First-principles data

With DFT (LDA), we obtain for Sc3WRu4 (P4/mmm) a calculated band gap of 0.00 eV.
Calculations on Au2Sb (P6_3/mmc) with DFT (r2SCAN) yield a volume of 21.9 Å³ per atom.
With DFT-PBEsol, we obtain for Ni8Sn (I4/mmm) a bulk modulus of 210 GPa.
Calculations on Ba2Ga3Si (P6/mmm) with DFT (r2SCAN) yield a lowest optical phonon at the zone centre (negative if imaginary) of 63.92 cm⁻¹.
With PET-OMat-S (machine-learned potential), we obtain for Zr2Co3Al (R-3m) a formation energy of -0.45 eV per atom.
Calculations on TiMoHfC3 (P3m1) with hybrid DFT (HSE06) yield a volume of 13.6 Å³ per atom.
With DFT-PBEsol, we obtain for Ca2VO3 (Immm) (-1.6% uniaxial strain along [010]) a highest zone-centre vibration of the computed cell of 509.9 cm⁻¹, a largest spin moment on one atom of 2.094 μB, an energy relative to the unstrained cell of 2.807 meV/atom and a uniaxial stress, positive in tension of -4.891 GPa.
With RPA@r2SCAN, we obtain for Zr2Pd2LiAg (Amm2) (remark: doubtful: the cell and its end members may not have kept one structure) an energy of mixing from ZrPdAg and ZrPdLi in the I4mm structure of -14.10 meV/atom.
Calculations on WRh4 (I4/mmm) with DFT (r2SCAN) yield a volume of 14.2 Å³ per atom.
Calculations on CaPdTe (F-43m) with hybrid DFT (HSE06) yield a formation energy of -1.30 eV per atom.
Calculations on NbSiC2 (P6_3mc) with HSEsol+SOC yield a calculated band gap of 0.00 eV.
With DFT-PBEsol, we obtain for In4AsP3 (Pm-3m) (-1% uniaxial strain along [110]) (remark: without LO-TO splitting) a highest zone-center phonon of 245 cm⁻¹.
Calculations on GaAl7N4Sb4 (R3m) with PET-OMAD-S (machine-learned potential) (remark: without LO-TO splitting) yield a highest zone-center phonon of 737 cm⁻¹.
Calculations on InBiS3 (Pnma) with DFT (r2SCAN) yield a mean electronic relative permittivity of 8.419 and a long-wavelength refractive index (mean over directions) of 2.902.
With hybrid DFT (HSE06), we obtain for Ru2NiGa (P4/mmm) a formation energy of -0.10 eV per atom.
With rev-vdW-DF2, we obtain for Sn3SSe5 (P3m1) a calculated band gap of 0.31 eV. As measured, Sn3SSe5 (alloy, P-3m1) has an optical gap of 1.41 eV (300 K, piezoreflectance).